| Crystal | Space group | System | Functional | Remark | Result | expt. |
|---|---|---|---|---|---|---|
| Sr2Ag2ZrSe4S | Cm | - | HSE06 | - | lattice constant a 13.45 Å; lattice constant b 4.006 Å; lattice constant c 10.67 Å; density 5.525 g/cm³; mean distance to the nearest neighbour 2.733 Å; β of the conventional cell 119.7 ° | - |
| Au3Cu4Si | P4/mmm | at 9 GPa | r²SCAN | doubtful | lattice constant a 2.792 Å; lattice constant c 13.70 Å; shortest distance from Cu to its first shell of neighbours 2.446 Å; longest distance from Cu to its first shell of neighbours 2.890 Å | - |
| C14H24Si2 | C2/m | - | HSE06+D3 | - | lattice constant a 13.91 Å; lattice constant b 10.52 Å; density 1.057 g/cm³; mean distance to the nearest neighbour 1.133 Å; β of the conventional cell 107.1 °; shortest distance from C to its first shell of neighbours 1.083 Å | a = 14.083, b = 10.649, c = 5.723 Å (single crystal, 173 K, single-crystal X-ray diffraction, on the paper's own axes) |
| In3GaTeS3 | Pm | -0.5% biaxial strain in the (001) plane | r²SCAN | - | lattice constant a 4.858 Å; lattice constant b 3.982 Å; lattice constant c 10.71 Å; density 5.115 g/cm³; mean distance to the nearest neighbour 2.515 Å; shortest distance from Ga to its first shell of neighbours 2.328 Å | - |
| MgCdCo2Ni2In2 | P-4m2 | under an applied pressure of 6 GPa | PBEsol | - | lattice constant a 4.242 Å; lattice constant c 6.090 Å; density 9.115 g/cm³; mean distance to the nearest neighbour 2.603 Å; shortest distance from Ni to its first shell of neighbours 2.594 Å; longest distance from Ni to its first shell of neighbours 2.628 Å | - |
| BeHg4Te5 | I-4 | under biaxial strain of +1.6% in the (001) plane | r²SCAN | - | lattice constant a 10.23 Å; lattice constant c 6.269 Å; density 7.342 g/cm³; mean distance to the nearest neighbour 2.662 Å; shortest distance from Te to its first shell of neighbours 2.482 Å; longest distance from Te to its first shell of neighbours 2.843 Å | - |
| W4Mo3 | I4/mmm | +1% uniaxial strain along [110] | r²SCAN | - | lattice constant a 3.174 Å; lattice constant c 22.11 Å; density 15.26 g/cm³; mean distance to the nearest neighbour 2.730 Å; shortest distance from W to its first shell of neighbours 2.731 Å; longest distance from W to its first shell of neighbours 2.761 Å | - |
| GdCoGe3 | I4mm | - | PBEsol | - | lattice constant a 4.218 Å; lattice constant c 9.700 Å; density 8.351 g/cm³; mean distance to the nearest neighbour 2.421 Å; shortest distance from Co to another atom 2.231 Å | - |
| Mn4Fe7RhSi4 | P-43m | - | PBEsol | - | lattice constant a 5.573 Å; density 7.923 g/cm³; mean distance to the nearest neighbour 2.383 Å | - |
| Nb9Fe2Co2Si | I4/mcm | - | PBE | - | lattice constant a 13.24 Å; lattice constant c 5.020 Å | - |
| hexaiodobenzene (C6I6) | - | - | HSE06+D3 | - | lattice constant a 8.965 Å; lattice constant b 4.471 Å; lattice constant c 18.01 Å; density 4.275 g/cm³; mean distance to the nearest neighbour 1.746 Å; β of the conventional cell 116.2 ° | a = 8.87, b = 4.29 Å (on the paper's own axes) |
| Ru2RhNi2Ga5 | R-3m | +0.5% uniaxial strain along [0001] | r²SCAN | - | lattice constant a 4.171 Å; lattice constant c 25.85 Å; density 9.861 g/cm³; mean distance to the nearest neighbour 2.521 Å; shortest distance from Ga to its first shell of neighbours 2.491 Å; longest distance from Ga to its first shell of neighbours 2.996 Å | - |